{"compound": "NbVIr2", "space_group": "P4/mmm", "method": "PBEsol", "lowest zone-centre optic mode frequency (negative when imaginary) [cm^-1]": 95.99}
{"compound": "tetragonal SrMg₅N₂Sb₂", "space_group": "I4/mmm, no. 139", "method": "HSE06", "electron effective mass m* [m₀]": 0.13}
{"compound": "tetragonal ZrTi₂Pd", "space_group": "P4/mmm, no. 123", "method": "MS-B86bl", "E_form [eV atom⁻¹]": -0.32}
{"compound": "tetragonal Al₃P₂As", "space_group": "I4̄m2, no. 119", "system": "+1% biaxial strain in the (001) plane", "method": "GFN1-xTB (tight binding)", "elastic strain energy [meV per atom]": 1.250, "avg. in-plane stress (+ = tension) [GPa]": 0.914}
{"compound": "tetragonal La₄PdAg₃", "space_group": "P4/mmm, no. 123", "method": "HSE12s", "theoretical band gap [eV]": 0.00}
{"compound": "orthorhombic ordered Cd₀.₅Zn₀.₅S₀.₅Se₀.₅", "space_group": "Pmm2, no. 25", "method": "PBE0", "theoretical band gap [eV]": 2.67, "lab value": "Cd0.5Zn0.5S0.5Se0.5 (wurtzite, P63mc): band gap = 2.43 eV (film, 300 K, optical transmission)"}
{"compound": "Na2BaS2", "space_group": "I4/mmm", "method": "r2SCAN", "average volume per atom [Å^3/atom]": 24.7}
{"compound": "monoclinic GaB₃AsBi₃", "space_group": "Cm, no. 8", "method": "PBEsol", "average volume per atom [Å^3/atom]": 20.7}
{"compound": "VMo2CrO6", "space_group": "R3", "system": "at 8 GPa", "method": "LDA", "theoretical band gap [eV]": 0.00}
{"compound": "rhombohedral KNbO₃", "space_group": "R3̄, no. 148", "method": "DD-r2SCANH", "theoretical min. direct gap [eV]": 6.926}
{"compound": "hexagonal Co₆SiGe₂", "space_group": "P6̄2m, no. 189", "method": "HSE06", "remark": "doubtful: the run may have ended in a false, metastable or unconverged electronic or spin state; without LO-TO splitting", "highest-frequency Γ mode without LO–TO splitting [cm^-1]": 576}
{"compound": "rutile SnO2", "space_group": "P42/mnm", "method": "QSGW", "theoretical band gap [eV]": 4.11, "lab value": "band gap = 3.5 eV (approximate)"}
{"compound": "Li2SnGeBr6", "space_group": "R3", "method": "r2SCAN", "remark": "doubtful: this method may have relaxed the cell to another structure than the given one", "theoretical band gap [eV]": 3.41}
{"compound": "monoclinic ordered Ca₂Pd₂Zn₀.₅Hg₀.₅", "space_group": "C2/m, no. 12", "method": "PBEsol", "bulk modulus B0 [GPa]": 71}
{"compound": "La2NiPtZn", "space_group": "Cm", "method": "HSEsol", "average volume per atom [Å^3/atom]": 21.1}
{"compound": "orthorhombic AgAlSe₂", "space_group": "Pmn2₁, no. 31", "method": "PBEsol+D3(BJ)", "remark": "doubtful: it includes the strain energy of another functional's geometry", "E_form [eV atom⁻¹]": -0.37}
{"compound": "ZrPd2Zn", "space_group": "I4/mmm", "method": "LDA", "near-Fermi-level density of states (DOS, window half-width ≈ 0.2 eV) [states/eV per atom]": 0.704, "average vF [10⁵ m/s]": 1.782}
{"compound": "Hf3N4", "space_group": "R-3m", "method": "r2SCAN", "theoretical band gap [eV]": 1.45, "lab value": "Hf3N4 (I-43d): band gap = 1.8 eV (at an unstated temperature, by x-ray absorption and emission)"}
{"compound": "tetragonal Ca₂HfSe₄", "space_group": "I4/mmm, no. 139", "method": "r2SCAN", "average volume per atom [Å^3/atom]": 27.9}
{"compound": "Sr2TiPbO6", "space_group": "Fm-3m", "system": "on the lattice of Ba2TiPbO6", "method": "r2SCAN", "lowest zone-centre optic mode frequency (negative when imaginary) [cm^-1]": -152.8, "mean electronic dielectric constant ε∞": 5.258, "orientationally averaged refractive index in the long-wavelength limit": 2.293, "refractive index difference ne − no": 0.000}
{"compound": "Ag3SO4F", "space_group": "P-43m", "method": "HISS", "average volume per atom [Å^3/atom]": 14.1}
{"compound": "rhombohedral InGaNAs", "space_group": "R3m, no. 160", "system": "-3% biaxial strain in the (0001) plane", "method": "r2SCAN", "theoretical band gap [eV]": 0.00}
{"compound": "hexagonal SrCuSi", "space_group": "P6₃/mmc, no. 194", "method": "PET-OMAD-S (machine-learned potential)", "average volume per atom [Å^3/atom]": 22.0}
{"compound": "cubic NiCuTe", "space_group": "F4̄3m, no. 216", "system": "-1% biaxial strain in the (001) plane", "method": "HISS+SOC", "average volume per atom [Å^3/atom]": 16.2}